DFT results

| formula | space group | system | functional | remark | cell volume per atom [A^3/atom] | experimental value |
|---|---|---|---|---|---|---|
| In5Br4I | C2/m | - | WC | - | 35.2 | - |
| Li$_{2}$AgIn intermetallic | F$\bar{4}$3m | - | DFT (PBEsol) | - | 17.1 | volume 17.74 Å³/atom (diffraction) |
| Ba$_{2}$AuS$_{2}$Br | R$\bar{3}$m | - | SevenNet-0 (machine-learned potential) | - | 38.0 | - |
| Ag$_{7}$Pt intermetallic | C2/m | - | DFT (PBEsol) | - | 16.4 | - |
| scandium bismuth sulfide (ScBiS$_{3}$) | R3c | -2% biaxial strain in the (0001) plane | r2SCAN meta-GGA | - | 23.6 | - |
| Mn3CoFe6Ni6 | I4mm | +3% uniaxial strain along [001] | r2SCAN meta-GGA | - | 11.8 | - |
| ZnVPO$_{6}$ | Cm | - | r2SCAN meta-GGA | - | 11.6 | - |
| titanium ruthenium silicide (TiRu$_{6}$Si$_{5}$) | Cmmm | +0.5% uniaxial strain along [010] | r2SCAN meta-GGA | - | 12.7 | - |
| InPbSb | P63mc | -3% biaxial strain in the (0001) plane | PET-OMAD-S (machine-learned potential) | - | 29.9 | - |
| YPd$_{2}$In$_{3}$ intermetallic | P6/mmm | - | PET-OMAD-S (machine-learned potential) | - | 20.7 | - |
| cesium indium chromium bromide (Cs$_{2}$InCrBr$_{6}$) | Fm$\bar{3}$m | - | PET-OMat-S (machine-learned potential) | not the ground state | 36.6 | - |
| niobium sulfide (Nb$_{2}$S$_{5}$) | Pmma | - | r2SCAN meta-GGA | - | 22.6 | - |
| zirconium titanium palladium silicide (Zr$_{2}$TiPd$_{2}$Si$_{3}$) | Cmc2$_{1}$ | - | MACE-MPA-0 (machine-learned potential) | - | 16.3 | - |
| ordered Cs$_{0.5}$Rb$_{0.5}$NaCdO$_{2}$ | C2 | -1.2% biaxial strain in the (001) plane | PET-OMat-S (machine-learned potential) | - | 19.2 | - |
| ordered Cs$_{0.5}$Rb$_{0.5}$CdSb$_{0.5}$As$_{0.5}$ | Imm2 | - | HSE06 hybrid DFT | - | 33.9 | - |
| Nb$_{2}$TaSiGe$_{5}$ | C2 | -2.4% biaxial strain in the (001) plane | r2SCAN meta-GGA | - | 15.2 | - |
| ordered Rb$_{1.5}$K$_{0.5}$CdPb | Pm | - | r2SCAN meta-GGA | - | 41.9 | - |
| magnesium vanadium fluoride (MgVF$_{6}$) | C2/m | C2/m order with 100% unlike pairs | r2SCAN meta-GGA | - | 13.0 | - |
| indium gallium aluminum arsenide (In$_{4}$GaAlAs$_{6}$) | Cm | +1.6% biaxial strain in the (001) plane | PET-MAD-S 1.6+D3(BJ) (machine-learned potential) | - | 26.6 | - |
| sodium ruthenium oxide (NaRuO$_{3}$) | R$\bar{3}$c | - | DFT (PBEsol) | not the ground state; doubtful | 10.7 | - |
| TaAu$_{5}$ intermetallic | P4/mmm | -1.5% uniaxial strain along [100] | OFR2 | - | 17.1 | - |
| W$_{6}$NiGa intermetallic | Pm$\bar{3}$ | +3.6% biaxial strain in the (110) plane | r2SCAN meta-GGA | - | 15.7 | - |
| GePBr | P6$_{3}$mc | at 2 GPa | CHGNet 0.3.0+D3(BJ) (machine-learned potential) | - | 21.8 | - |
| IrCo$_{4}$ intermetallic | C2/m | - | DFT (PBEsol) | - | 11.2 | - |
| molybdenum aluminum carbide (Mo$_{3}$AlC$_{2}$) | P6$_{3}$/mmc | - | r2SCAN meta-GGA | - | 12.4 | - |
| NiPtCuAl3 | Pmm2 | - | PET-OMat-S (machine-learned potential) | - | 16.3 | - |
| Y$_{3}$Co$_{7}$Cu$_{2}$ intermetallic | R$\bar{3}$m | - | MACE-MPA-0 (machine-learned potential) | - | 14.9 | - |
| RuCo$_{2}$Ni intermetallic | Cm | +3% biaxial strain in the (010) plane | DFT (PBEsol) | - | 11.6 | - |
| hafnium titanium niobium nitride (Hf$_{2}$Ti$_{2}$NbN$_{5}$) | R$\bar{3}$m | - | PET-OMat-S (machine-learned potential) | - | 10.8 | - |
| Ge4SeTe3 | Cm | -3.6% biaxial strain in the (001) plane | r2SCAN meta-GGA | - | 26.6 | - |
| Al3B2Sb3As2 | R3m | - | PET-MAD-S 1.6 (machine-learned potential) | - | 22.5 | - |
| Sr4AuCu3 | Pmm2 | - | DFT (PBEsol) | - | 27.4 | - |